LiYScCu2 in P42/mnm (no spin) was studied in r2SCAN, where its volume equals 19 Å³/atom. In experiments on MoBi2O6 (Pca21), the volume is 13.62 Å³/atom (diffraction). MoBi2O6 in Pca21 was studied in r2SCAN+rVV10, where its volume equals 13 Å³/atom. MoKO3 in Pm-3m was studied in r2SCAN+U, where its volume equals 12 Å³/atom. BeMgSc2 in Fm-3m was studied in r2SCAN, where its volume equals 19 Å³/atom. As measured, Co3S4 (Fd-3m) has a volume of 14.84 Å³/atom (diffraction). Within r2SCAN, Co3S4 in C2/m is found to have a volume of 15 Å³/atom. LiMgH3 in R3c was studied in r2SCAN, where its volume equals 9 Å³/atom. Within r2SCAN+U+rVV10, ZrTi2Cl6 in C2/m is found to have a volume of 23 Å³/atom. Within PBE, LiCs3BS4 in C2/m is found to have a volume of 35 Å³/atom.